Within DFT (PBE), CdZnS2 (Ima2) is found to have a conduction-band effective mass of 0.14 m_0.
Within PET-OMat-S (machine-learned potential), akimotoite (MgSiO3) (R-3) is found to have a cell volume per atom of 9 Å³ per atom. In the lab, it shows a volume of 8.75 Å³/atom (diffraction).
EuRh2Si (P63/mmc) was studied in PBE+U, where its cell length a equals 5.707 Å and its c equals 15.10 Å.
Within LDA (VWN), LaPrCl6 (P-6) is found to have a magnetic moment per atom of 0.2 μB per atom.
Zn3SSeTe (P3m1) was studied in DFT (PBE), where its ΔEf equals -0.6 eV atom⁻¹.
GdAlO3 (P3m1) was studied in PBE+D3(BJ) (remark: without LO-TO splitting), where its highest Γ-point phonon frequency equals 732 1/cm.
Within PET-OMAD-S (machine-learned potential), Ga3B2P5 (R3m) is found to have a cell volume per atom of 16 Å³ per atom.
Within DFT (PBEsol), BaSrTi2O6 (Amm2) (remark: without LO-TO splitting) is found to have a highest Γ-point phonon frequency of 715 1/cm.
Within SevenNet-l3i5 (machine-learned potential), HfZrTa2O8 (P-4m2) (remark: without LO-TO splitting) is found to have a highest Γ-point phonon frequency of 595 1/cm.
Within PET-OMAD-S (machine-learned potential), SnSi4Ge5 (I-4m2) ((001) in-plane biaxial strain of +3%) is found to have a ΔE vs. the undeformed cell of 12.58 meV per atom and an average in-plane stress (tensile positive) of 2.826 GPa.
Within PET-OMat-S+D3(BJ) (machine-learned potential), InGa3Se3S (P3m1) ((0001) in-plane biaxial strain of +1%) is found to have a lowest q = 0 optical phonon frequency ν_opt (minus sign if imaginary) of 19.83 1/cm.
Within rigid-ion Morse (force field), Mg3ZnO4 (R-3m) (+1% uniaxial strain along [11-20]) is found to have a lowest q = 0 optical phonon frequency ν_opt (minus sign if imaginary) of 128.0 1/cm.
Within B3LYP, Na3CuO3 (P42/mnm) ((110) in-plane biaxial strain of -0.75%) is found to have a calculated lowest direct bandgap of 3.065 eV.
InGaAsBi (Pmm2) was studied in DFT (PBE), where its cell length a equals 4.408 Å, its b lattice parameter equals 4.474 Å, its c equals 6.383 Å, its crystallographic density Dx equals 6.180 g/cm3, its average nearest-neighbour interatomic distance equals 2.660 Å and its shortest As nearest-neighbour distance equals 2.586 Å.
Within DFT (PBEsol), B3AsSb2 (I-4m2) is found to have a ΔEf of 0.3 eV atom⁻¹.
Within DFT (PBEsol), KLiMoCl6 (F-43m) is found to have a ΔEf of -1.3 eV atom⁻¹.
Within DFT (r2SCAN), GeSiO4 (Cc) ((100) in-plane biaxial strain of +2%) (remark: doubtful) is found to have a hole conductivity effective mass (directional harmonic mean) of 8.685 m_0.
Within PET-OMat-S (machine-learned potential), HgMg3S3Se (P3m1) is found to have a compression modulus of 51 GPa.
Within GFN1-xTB (tight binding), CoNiSi4 (P4/mmm) (under an applied pressure of 3 GPa) is found to have a cell volume per atom of 14 Å³ per atom.
Within PBE0, cuprite Cu2O (+2% strain applied along the [110] axis) is found to have a calculated lowest direct bandgap of 2.771 eV. Experimentally, unstrained Cu2O (cuprite, Pn-3m) has a band gap of 2.1 eV.
SrNiO2 (Pnma) was studied in DFT (PBEsol), where its electronic density of states near the Fermi level (within about 0.4 eV) equals 0.494 states/eV per atom, its electron spin polarization in an energy window around EF equals -37.23 % and its largest atomic spin magnetic moment equals 0.986 Bohr magnetons.
Within PET-MAD-S 1.6 (machine-learned potential), SiGe (R3m) ((0001) in-plane biaxial strain of -0.5%) (remark: without LO-TO splitting) is found to have a highest Γ-point phonon frequency of 468 1/cm. In experiments on Si0.5Ge0.5 (diamond-type random alloy, Fd-3m), the highest zone-centre phonon is 490 cm⁻¹ (film, 300 K, Raman scattering).
Within DFT (r2SCAN), Mo2Co (Fm-3m) is found to have an electronic density of states near the Fermi level (within about 0.2 eV) of 1.224 states/eV per atom and a Fermi velocity averaged over the Fermi surface of 3.424 10⁵ m/s.
Within GFN1-xTB (tight binding), HfTiZr2S8 (C222) (+3% (100) biaxial strain, out-of-plane dimension fixed) (remark: doubtful) is found to have a conduction-band effective mass of 5.22 m_0.